{"compound": "forsterite (Mg₂SiO₄)", "space_group": "Pnma, #62", "experiment": "thermal conductivity = 5.13 W/(m K) (forsterite, 295 K), thermal conductivity = 3.3 W/(m K) (forsterite, ceramic)", "method": "r²SCAN", "lattice thermal conductivity along a at 300 K by the Boltzmann equation in r2SCAN [W/(m K)]": 6.54, "lattice thermal conductivity along b at 300 K by the Boltzmann equation in r2SCAN [W/(m K)]": 12.09, "lattice thermal conductivity along c at 300 K by the Boltzmann equation in r2SCAN [W/(m K)]": 13.97, "free path beyond which half of the heat is carried at 300 K by the Boltzmann equation in r2SCAN [nm]": 30.0, "mean lattice thermal conductivity with one isotope of each element at 300 K by the Boltzmann equation in r2SCAN [W/(m K)]": 11.07, "share of the heat-carrying phonons' scattering that is by four-phonon collisions at 300 K by the Boltzmann equation in r2SCAN [%]": 4.1}
{"compound": "Zn5Te4Se", "space_group": "R3m", "method": "r²SCAN", "lattice thermal conductivity along a at 300 K by the Boltzmann equation in r2SCAN [W/(m K)]": 10.31, "lattice thermal conductivity along b at 300 K by the Boltzmann equation in r2SCAN [W/(m K)]": 10.31, "lattice thermal conductivity along c at 300 K by the Boltzmann equation in r2SCAN [W/(m K)]": 9.43, "free path beyond which half of the heat is carried at 300 K by the Boltzmann equation in r2SCAN [nm]": 147.4, "mean lattice thermal conductivity with one isotope of each element at 300 K by the Boltzmann equation in r2SCAN [W/(m K)]": 10.31, "share of the heat-carrying phonons' scattering that is by four-phonon collisions at 300 K by the Boltzmann equation in r2SCAN [%]": 16.0}
{"compound": "ZrSrP₂", "space_group": "R3̄m, #166", "method": "r²SCAN", "remark": "without scattering by electrons; metallic, and in good metals electrons carry most of the heat; the lattice part leaves out scattering by electrons, so may be too high", "lattice thermal conductivity along a at 300 K by the Boltzmann equation in r2SCAN [W/(m K)]": 9.26, "lattice thermal conductivity along b at 300 K by the Boltzmann equation in r2SCAN [W/(m K)]": 9.26, "lattice thermal conductivity along c at 300 K by the Boltzmann equation in r2SCAN [W/(m K)]": 9.07, "mean lattice thermal conductivity with one isotope of each element at 300 K by the Boltzmann equation in r2SCAN [W/(m K)]": 9.42, "lattice thermal conductivity in its best direction at 300 K by the Boltzmann equation in r2SCAN [W/(m K)]": 9.26}
{"compound": "MgSeO₃", "space_group": "Pnma, #62", "method": "r²SCAN", "lattice thermal conductivity along a at 300 K by the Boltzmann equation in r2SCAN [W/(m K)]": 6.28, "lattice thermal conductivity along b at 300 K by the Boltzmann equation in r2SCAN [W/(m K)]": 6.26, "lattice thermal conductivity along c at 300 K by the Boltzmann equation in r2SCAN [W/(m K)]": 5.98, "free path beyond which half of the heat is carried at 300 K by the Boltzmann equation in r2SCAN [nm]": 23.7, "mean lattice thermal conductivity with one isotope of each element at 300 K by the Boltzmann equation in r2SCAN [W/(m K)]": 6.29, "share of the heat-carrying phonons' scattering that is by four-phonon collisions at 300 K by the Boltzmann equation in r2SCAN [%]": 3.9}
{"compound": "chalcopyrite CuGaTe2", "space_group": "I-42d", "experiment": "thermal conductivity = 0.064 W/(cm K) (chalcopyrite), thermal conductivity = 6.7 W/(m K) (300 K, less the electrons' part, lattice part)", "method": "r²SCAN", "lattice thermal conductivity along a at 300 K by the Boltzmann equation in r2SCAN [W/(m K)]": 11.71, "lattice thermal conductivity along b at 300 K by the Boltzmann equation in r2SCAN [W/(m K)]": 11.71, "lattice thermal conductivity along c at 300 K by the Boltzmann equation in r2SCAN [W/(m K)]": 11.77, "free path beyond which half of the heat is carried at 300 K by the Boltzmann equation in r2SCAN [nm]": 171.0, "mean lattice thermal conductivity with one isotope of each element at 300 K by the Boltzmann equation in r2SCAN [W/(m K)]": 11.97, "share of the heat-carrying phonons' scattering that is by four-phonon collisions at 300 K by the Boltzmann equation in r2SCAN [%]": 15.3}
{"compound": "Cu₂SiTe₃", "space_group": "Cc, #9", "method": "r²SCAN", "lattice thermal conductivity along a at 300 K by the Boltzmann equation in r2SCAN [W/(m K)]": 6.32, "lattice thermal conductivity along b at 300 K by the Boltzmann equation in r2SCAN [W/(m K)]": 6.21, "lattice thermal conductivity along c at 300 K by the Boltzmann equation in r2SCAN [W/(m K)]": 6.29, "free path beyond which half of the heat is carried at 300 K by the Boltzmann equation in r2SCAN [nm]": 125.5, "mean lattice thermal conductivity with one isotope of each element at 300 K by the Boltzmann equation in r2SCAN [W/(m K)]": 6.35, "share of the heat-carrying phonons' scattering that is by four-phonon collisions at 300 K by the Boltzmann equation in r2SCAN [%]": 12.3}
{"compound": "calcite-type AlBO3", "space_group": "R-3c", "method": "r²SCAN", "lattice thermal conductivity along a at 300 K by the Boltzmann equation in r2SCAN [W/(m K)]": 45.19, "lattice thermal conductivity along b at 300 K by the Boltzmann equation in r2SCAN [W/(m K)]": 45.19, "lattice thermal conductivity along c at 300 K by the Boltzmann equation in r2SCAN [W/(m K)]": 42.54, "free path beyond which half of the heat is carried at 300 K by the Boltzmann equation in r2SCAN [nm]": 36.5, "mean lattice thermal conductivity with one isotope of each element at 300 K by the Boltzmann equation in r2SCAN [W/(m K)]": 44.93, "share of the heat-carrying phonons' scattering that is by four-phonon collisions at 300 K by the Boltzmann equation in r2SCAN [%]": 3.4}
{"compound": "HfLi₂N₂", "space_group": "P3̄m1, #164", "method": "r²SCAN", "lattice thermal conductivity along a at 300 K by the Boltzmann equation in r2SCAN [W/(m K)]": 16.22, "lattice thermal conductivity along b at 300 K by the Boltzmann equation in r2SCAN [W/(m K)]": 16.22, "lattice thermal conductivity along c at 300 K by the Boltzmann equation in r2SCAN [W/(m K)]": 6.80, "free path beyond which half of the heat is carried at 300 K by the Boltzmann equation in r2SCAN [nm]": 35.4, "mean lattice thermal conductivity with one isotope of each element at 300 K by the Boltzmann equation in r2SCAN [W/(m K)]": 13.25, "share of the heat-carrying phonons' scattering that is by four-phonon collisions at 300 K by the Boltzmann equation in r2SCAN [%]": 6.7}
{"compound": "Mg2HgZnS4", "space_group": "I-42m", "method": "r²SCAN+rVV10", "lattice thermal conductivity along a at 300 K by the Boltzmann equation in r2SCAN [W/(m K)]": 4.03, "lattice thermal conductivity along b at 300 K by the Boltzmann equation in r2SCAN [W/(m K)]": 4.03, "lattice thermal conductivity along c at 300 K by the Boltzmann equation in r2SCAN [W/(m K)]": 2.80, "free path beyond which half of the heat is carried at 300 K by the Boltzmann equation in r2SCAN [nm]": 18.6, "mean lattice thermal conductivity with one isotope of each element at 300 K by the Boltzmann equation in r2SCAN [W/(m K)]": 3.69, "share of the heat-carrying phonons' scattering that is by four-phonon collisions at 300 K by the Boltzmann equation in r2SCAN [%]": 26.6}
{"compound": "ZnMg₂SeS₂", "space_group": "Cmc2₁, #36", "method": "r²SCAN+rVV10", "lattice thermal conductivity along a at 300 K by the Boltzmann equation in r2SCAN [W/(m K)]": 10.15, "lattice thermal conductivity along b at 300 K by the Boltzmann equation in r2SCAN [W/(m K)]": 10.66, "lattice thermal conductivity along c at 300 K by the Boltzmann equation in r2SCAN [W/(m K)]": 12.52, "free path beyond which half of the heat is carried at 300 K by the Boltzmann equation in r2SCAN [nm]": 118.5, "mean lattice thermal conductivity with one isotope of each element at 300 K by the Boltzmann equation in r2SCAN [W/(m K)]": 11.50, "share of the heat-carrying phonons' scattering that is by four-phonon collisions at 300 K by the Boltzmann equation in r2SCAN [%]": 9.6}
{"compound": "wulfenite (MoPbO₄)", "space_group": "I4₁/a, #88", "experiment": "thermal conductivity = 1.5 W/(m K) (same along a and c), thermal conductivity = 1.5 W/(m K) (along c)", "method": "r²SCAN", "lattice thermal conductivity along a at 300 K by the Boltzmann equation in r2SCAN [W/(m K)]": 1.40, "lattice thermal conductivity along b at 300 K by the Boltzmann equation in r2SCAN [W/(m K)]": 1.40, "lattice thermal conductivity along c at 300 K by the Boltzmann equation in r2SCAN [W/(m K)]": 1.24, "free path beyond which half of the heat is carried at 300 K by the Boltzmann equation in r2SCAN [nm]": 4.2, "mean lattice thermal conductivity with one isotope of each element at 300 K by the Boltzmann equation in r2SCAN [W/(m K)]": 1.35, "share of the heat-carrying phonons' scattering that is by four-phonon collisions at 300 K by the Boltzmann equation in r2SCAN [%]": 15.7}
{"compound": "Y₂Te₅", "space_group": "Cmcm, #63", "method": "r²SCAN+D4", "remark": "without scattering by electrons; metallic, and in good metals electrons carry most of the heat; the lattice part leaves out scattering by electrons, so may be too high", "lattice thermal conductivity along a at 300 K by the Boltzmann equation in r2SCAN [W/(m K)]": 3.77, "lattice thermal conductivity along b at 300 K by the Boltzmann equation in r2SCAN [W/(m K)]": 0.56, "lattice thermal conductivity along c at 300 K by the Boltzmann equation in r2SCAN [W/(m K)]": 3.73, "mean lattice thermal conductivity with one isotope of each element at 300 K by the Boltzmann equation in r2SCAN [W/(m K)]": 2.74, "lattice thermal conductivity in r2SCAN with dispersion forces at 300 K in the best direction [W/(m K)]": 3.8}
{"compound": "GaGeO3", "space_group": "P-31m", "method": "r²SCAN", "lattice thermal conductivity along a at 300 K by the Boltzmann equation in r2SCAN [W/(m K)]": 43.47, "lattice thermal conductivity along b at 300 K by the Boltzmann equation in r2SCAN [W/(m K)]": 43.47, "lattice thermal conductivity along c at 300 K by the Boltzmann equation in r2SCAN [W/(m K)]": 21.65, "free path beyond which half of the heat is carried at 300 K by the Boltzmann equation in r2SCAN [nm]": 261.6, "mean lattice thermal conductivity with one isotope of each element at 300 K by the Boltzmann equation in r2SCAN [W/(m K)]": 37.06, "share of the heat-carrying phonons' scattering that is by four-phonon collisions at 300 K by the Boltzmann equation in r2SCAN [%]": 3.0}
{"compound": "half-Heusler HfNiSn", "space_group": "F-43m", "experiment": "thermal conductivity = 7 W/(m K) (half-Heusler, MgAgAs type, 298 K), thermal conductivity = 6.7 W/(m K) (half-Heusler, 298 K)", "method": "r²SCAN", "lattice thermal conductivity along a at 300 K by the Boltzmann equation in r2SCAN [W/(m K)]": 19.05, "lattice thermal conductivity along b at 300 K by the Boltzmann equation in r2SCAN [W/(m K)]": 19.05, "lattice thermal conductivity along c at 300 K by the Boltzmann equation in r2SCAN [W/(m K)]": 19.05, "free path beyond which half of the heat is carried at 300 K by the Boltzmann equation in r2SCAN [nm]": 75.4, "mean lattice thermal conductivity with one isotope of each element at 300 K by the Boltzmann equation in r2SCAN [W/(m K)]": 19.96, "share of the heat-carrying phonons' scattering that is by four-phonon collisions in r2SCAN at 300 K [%]": 3.46}
{"compound": "Sn₂Sr₃O₇", "space_group": "Cmc2₁, #36", "method": "r²SCAN", "lattice thermal conductivity along a at 300 K by the Boltzmann equation in r2SCAN [W/(m K)]": 2.04, "lattice thermal conductivity along b at 300 K by the Boltzmann equation in r2SCAN [W/(m K)]": 2.38, "lattice thermal conductivity along c at 300 K by the Boltzmann equation in r2SCAN [W/(m K)]": 2.79, "free path beyond which half of the heat is carried at 300 K by the Boltzmann equation in r2SCAN [nm]": 25.5, "mean lattice thermal conductivity with one isotope of each element at 300 K by the Boltzmann equation in r2SCAN [W/(m K)]": 2.41, "share of the heat-carrying phonons' scattering that is by four-phonon collisions at 300 K by the Boltzmann equation in r2SCAN [%]": 14.5}
{"compound": "GaCuSiSe₄", "space_group": "I4̄, #82", "method": "r²SCAN", "lattice thermal conductivity along a at 300 K by the Boltzmann equation in r2SCAN [W/(m K)]": 6.34, "lattice thermal conductivity along b at 300 K by the Boltzmann equation in r2SCAN [W/(m K)]": 6.34, "lattice thermal conductivity along c at 300 K by the Boltzmann equation in r2SCAN [W/(m K)]": 8.93, "free path beyond which half of the heat is carried at 300 K by the Boltzmann equation in r2SCAN [nm]": 121.3, "mean lattice thermal conductivity with one isotope of each element at 300 K by the Boltzmann equation in r2SCAN [W/(m K)]": 7.33, "share of the heat-carrying phonons' scattering that is by four-phonon collisions at 300 K by the Boltzmann equation in r2SCAN [%]": 10.2}
{"compound": "InSiTe₃", "space_group": "P3̄1m, #162", "experiment": "InSiTe3 (P-3): thermal conductivity = 0.75 W/(m K) (polycrystal, 95% dense, 295 K, laser flash)", "method": "r²SCAN+rVV10", "lattice thermal conductivity along a at 300 K by the Boltzmann equation in r2SCAN [W/(m K)]": 2.47, "lattice thermal conductivity along b at 300 K by the Boltzmann equation in r2SCAN [W/(m K)]": 2.47, "lattice thermal conductivity along c at 300 K by the Boltzmann equation in r2SCAN [W/(m K)]": 0.90, "free path beyond which half of the heat is carried at 300 K by the Boltzmann equation in r2SCAN [nm]": 44.4, "mean lattice thermal conductivity with one isotope of each element at 300 K by the Boltzmann equation in r2SCAN [W/(m K)]": 1.97, "share of the heat-carrying phonons' scattering that is by four-phonon collisions at 300 K by the Boltzmann equation in r2SCAN [%]": 6.2}
{"compound": "Cs4FeGa3S8", "space_group": "P1", "method": "r²SCAN", "remark": "without scattering by spins", "lattice thermal conductivity along a at 300 K by the Boltzmann equation in r2SCAN [W/(m K)]": 2.99, "lattice thermal conductivity along b at 300 K by the Boltzmann equation in r2SCAN [W/(m K)]": 0.57, "lattice thermal conductivity along c at 300 K by the Boltzmann equation in r2SCAN [W/(m K)]": 0.52, "mean lattice thermal conductivity with one isotope of each element at 300 K by the Boltzmann equation in r2SCAN [W/(m K)]": 1.39, "lattice thermal conductivity in its best direction at 300 K by the Boltzmann equation in r2SCAN [W/(m K)]": 2.99}
{"compound": "HfGeO₄", "space_group": "I4₁/a, #88", "method": "r²SCAN", "lattice thermal conductivity along a at 300 K by the Boltzmann equation in r2SCAN [W/(m K)]": 13.82, "lattice thermal conductivity along b at 300 K by the Boltzmann equation in r2SCAN [W/(m K)]": 13.82, "lattice thermal conductivity along c at 300 K by the Boltzmann equation in r2SCAN [W/(m K)]": 9.71, "free path beyond which half of the heat is carried at 300 K by the Boltzmann equation in r2SCAN [nm]": 56.9, "mean lattice thermal conductivity with one isotope of each element at 300 K by the Boltzmann equation in r2SCAN [W/(m K)]": 12.57, "share of the heat-carrying phonons' scattering that is by four-phonon collisions at 300 K by the Boltzmann equation in r2SCAN [%]": 2.0}
{"compound": "orthorhombic CrHoO₃", "method": "r²SCAN", "remark": "without scattering by spins", "lattice thermal conductivity along a at 300 K by the Boltzmann equation in r2SCAN [W/(m K)]": 9.89, "lattice thermal conductivity along b at 300 K by the Boltzmann equation in r2SCAN [W/(m K)]": 8.87, "lattice thermal conductivity along c at 300 K by the Boltzmann equation in r2SCAN [W/(m K)]": 9.08, "mean lattice thermal conductivity with one isotope of each element at 300 K by the Boltzmann equation in r2SCAN [W/(m K)]": 9.32, "lattice thermal conductivity in its best direction at 300 K by the Boltzmann equation in r2SCAN [W/(m K)]": 9.89}
{"compound": "R-Nb2O5", "space_group": "C2/m", "experiment": "Nb2O5 (amorphous): thermal conductivity = 1.1 W/(m K) (film, 298 K, after heating to 500 C, picosecond thermoreflectance), thermal conductivity = 1 W/(m K) (film, 298 K, before heating, picosecond thermoreflectance)", "method": "r²SCAN", "lattice thermal conductivity along a at 300 K by the Boltzmann equation in r2SCAN [W/(m K)]": 7.01, "lattice thermal conductivity along b at 300 K by the Boltzmann equation in r2SCAN [W/(m K)]": 10.66, "lattice thermal conductivity along c at 300 K by the Boltzmann equation in r2SCAN [W/(m K)]": 10.44, "free path beyond which half of the heat is carried at 300 K by the Boltzmann equation in r2SCAN [nm]": 22.5, "mean lattice thermal conductivity with one isotope of each element at 300 K by the Boltzmann equation in r2SCAN [W/(m K)]": 9.38, "share of the heat-carrying phonons' scattering that is by four-phonon collisions at 300 K by the Boltzmann equation in r2SCAN [%]": 9.4}
{"compound": "HgNa₂GeO₄", "space_group": "I4̄, #82", "method": "r²SCAN", "lattice thermal conductivity along a at 300 K by the Boltzmann equation in r2SCAN [W/(m K)]": 1.80, "lattice thermal conductivity along b at 300 K by the Boltzmann equation in r2SCAN [W/(m K)]": 1.80, "lattice thermal conductivity along c at 300 K by the Boltzmann equation in r2SCAN [W/(m K)]": 1.27, "free path beyond which half of the heat is carried at 300 K by the Boltzmann equation in r2SCAN [nm]": 9.7, "mean lattice thermal conductivity with one isotope of each element at 300 K by the Boltzmann equation in r2SCAN [W/(m K)]": 1.63, "share of the heat-carrying phonons' scattering that is by four-phonon collisions at 300 K by the Boltzmann equation in r2SCAN [%]": 29.6}
{"compound": "HgCdTe2", "space_group": "P-4m2", "method": "r²SCAN+rVV10", "lattice thermal conductivity along a at 300 K by the Boltzmann equation in r2SCAN [W/(m K)]": 0.86, "lattice thermal conductivity along b at 300 K by the Boltzmann equation in r2SCAN [W/(m K)]": 0.86, "lattice thermal conductivity along c at 300 K by the Boltzmann equation in r2SCAN [W/(m K)]": 0.78, "free path beyond which half of the heat is carried at 300 K by the Boltzmann equation in r2SCAN [nm]": 9.3, "mean lattice thermal conductivity with one isotope of each element at 300 K by the Boltzmann equation in r2SCAN [W/(m K)]": 0.84, "share of the heat-carrying phonons' scattering that is by four-phonon collisions at 300 K by the Boltzmann equation in r2SCAN [%]": 43.0}
{"compound": "ordered ZnGeAs₀.₅P₁.₅", "space_group": "C2, #5", "method": "r²SCAN", "lattice thermal conductivity along a at 300 K by the Boltzmann equation in r2SCAN [W/(m K)]": 27.54, "lattice thermal conductivity along b at 300 K by the Boltzmann equation in r2SCAN [W/(m K)]": 25.76, "lattice thermal conductivity along c at 300 K by the Boltzmann equation in r2SCAN [W/(m K)]": 29.72, "free path beyond which half of the heat is carried at 300 K by the Boltzmann equation in r2SCAN [nm]": 361.4, "mean lattice thermal conductivity with one isotope of each element at 300 K by the Boltzmann equation in r2SCAN [W/(m K)]": 29.48, "share of the heat-carrying phonons' scattering that is by four-phonon collisions at 300 K by the Boltzmann equation in r2SCAN [%]": 7.2}
{"compound": "CuPt-ordered Ga₀.₅Al₀.₅As", "experiment": "Ga0.5Al0.5As (alloy, F-43m): thermal conductivity = 11 W/(m K) (alloy)", "method": "r²SCAN+rVV10", "lattice thermal conductivity along a at 300 K by the Boltzmann equation in r2SCAN [W/(m K)]": 46.26, "lattice thermal conductivity along b at 300 K by the Boltzmann equation in r2SCAN [W/(m K)]": 46.26, "lattice thermal conductivity along c at 300 K by the Boltzmann equation in r2SCAN [W/(m K)]": 39.67, "free path beyond which half of the heat is carried at 300 K by the Boltzmann equation in r2SCAN [nm]": 186.7, "mean lattice thermal conductivity with one isotope of each element at 300 K by the Boltzmann equation in r2SCAN [W/(m K)]": 44.87, "share of the heat-carrying phonons' scattering that is by four-phonon collisions at 300 K by the Boltzmann equation in r2SCAN [%]": 10.3}
{"compound": "kesterite Ag2ZnGeS4", "space_group": "I-4", "method": "r²SCAN", "lattice thermal conductivity along a at 300 K by the Boltzmann equation in r2SCAN [W/(m K)]": 0.81, "lattice thermal conductivity along b at 300 K by the Boltzmann equation in r2SCAN [W/(m K)]": 0.81, "lattice thermal conductivity along c at 300 K by the Boltzmann equation in r2SCAN [W/(m K)]": 0.66, "free path beyond which half of the heat is carried at 300 K by the Boltzmann equation in r2SCAN [nm]": 8.4, "mean lattice thermal conductivity with one isotope of each element at 300 K by the Boltzmann equation in r2SCAN [W/(m K)]": 0.76, "share of the heat-carrying phonons' scattering that is by four-phonon collisions at 300 K by the Boltzmann equation in r2SCAN [%]": 31.7}
{"compound": "BaAu2SiSe4", "space_group": "I222", "method": "r²SCAN", "lattice thermal conductivity along a at 300 K by the Boltzmann equation in r2SCAN [W/(m K)]": 1.35, "lattice thermal conductivity along b at 300 K by the Boltzmann equation in r2SCAN [W/(m K)]": 0.38, "lattice thermal conductivity along c at 300 K by the Boltzmann equation in r2SCAN [W/(m K)]": 0.87, "free path beyond which half of the heat is carried at 300 K by the Boltzmann equation in r2SCAN [nm]": 9.8, "mean lattice thermal conductivity with one isotope of each element at 300 K by the Boltzmann equation in r2SCAN [W/(m K)]": 0.88, "share of the heat-carrying phonons' scattering that is by four-phonon collisions at 300 K by the Boltzmann equation in r2SCAN [%]": 14.5}
{"compound": "AlNa₃P₂", "space_group": "Ibam, #72", "method": "r²SCAN", "lattice thermal conductivity along a at 300 K by the Boltzmann equation in r2SCAN [W/(m K)]": 1.34, "lattice thermal conductivity along b at 300 K by the Boltzmann equation in r2SCAN [W/(m K)]": 1.44, "lattice thermal conductivity along c at 300 K by the Boltzmann equation in r2SCAN [W/(m K)]": 1.97, "free path beyond which half of the heat is carried at 300 K by the Boltzmann equation in r2SCAN [nm]": 4.3, "mean lattice thermal conductivity with one isotope of each element at 300 K by the Boltzmann equation in r2SCAN [W/(m K)]": 1.58, "share of the heat-carrying phonons' scattering that is by four-phonon collisions at 300 K by the Boltzmann equation in r2SCAN [%]": 17.9}
{"compound": "BaMo₂O₁₂P₂", "space_group": "P2₁/c, #14", "method": "r²SCAN", "lattice thermal conductivity along a at 300 K by the Boltzmann equation in r2SCAN [W/(m K)]": 3.17, "lattice thermal conductivity along b at 300 K by the Boltzmann equation in r2SCAN [W/(m K)]": 1.83, "lattice thermal conductivity along c at 300 K by the Boltzmann equation in r2SCAN [W/(m K)]": 1.80, "free path beyond which half of the heat is carried at 300 K by the Boltzmann equation in r2SCAN [nm]": 13.9, "mean lattice thermal conductivity with one isotope of each element at 300 K by the Boltzmann equation in r2SCAN [W/(m K)]": 2.25, "share of the heat-carrying phonons' scattering that is by four-phonon collisions at 300 K by the Boltzmann equation in r2SCAN [%]": 11.3}
{"compound": "AlBa₂LiSi₂", "space_group": "Ibam, #72", "method": "r²SCAN+rVV10", "remark": "without scattering by electrons; metallic, and in good metals electrons carry most of the heat; the lattice part leaves out scattering by electrons, so may be too high", "lattice thermal conductivity along a at 300 K by the Boltzmann equation in r2SCAN [W/(m K)]": 4.46, "lattice thermal conductivity along b at 300 K by the Boltzmann equation in r2SCAN [W/(m K)]": 2.43, "lattice thermal conductivity along c at 300 K by the Boltzmann equation in r2SCAN [W/(m K)]": 4.90, "mean lattice thermal conductivity with one isotope of each element at 300 K by the Boltzmann equation in r2SCAN [W/(m K)]": 3.97, "lattice thermal conductivity in its best direction at 300 K by the Boltzmann equation in r2SCAN [W/(m K)]": 4.90}
{"compound": "beta-GaO₂H", "method": "r²SCAN", "lattice thermal conductivity along a at 300 K by the Boltzmann equation in r2SCAN [W/(m K)]": 17.11, "lattice thermal conductivity along b at 300 K by the Boltzmann equation in r2SCAN [W/(m K)]": 9.86, "lattice thermal conductivity along c at 300 K by the Boltzmann equation in r2SCAN [W/(m K)]": 10.46, "free path beyond which half of the heat is carried at 300 K by the Boltzmann equation in r2SCAN [nm]": 32.6, "mean lattice thermal conductivity with one isotope of each element at 300 K by the Boltzmann equation in r2SCAN [W/(m K)]": 12.59, "share of the heat-carrying phonons' scattering that is by four-phonon collisions at 300 K by the Boltzmann equation in r2SCAN [%]": 4.5}
{"compound": "OsGe", "space_group": "P213", "method": "r²SCAN", "lattice thermal conductivity along a at 300 K by the Boltzmann equation in r2SCAN [W/(m K)]": 9.04, "lattice thermal conductivity along b at 300 K by the Boltzmann equation in r2SCAN [W/(m K)]": 9.04, "lattice thermal conductivity along c at 300 K by the Boltzmann equation in r2SCAN [W/(m K)]": 9.04, "free path beyond which half of the heat is carried at 300 K by the Boltzmann equation in r2SCAN [nm]": 43.4, "mean lattice thermal conductivity with one isotope of each element at 300 K by the Boltzmann equation in r2SCAN [W/(m K)]": 9.19, "share of the heat-carrying phonons' scattering that is by four-phonon collisions at 300 K by the Boltzmann equation in r2SCAN [%]": 4.6}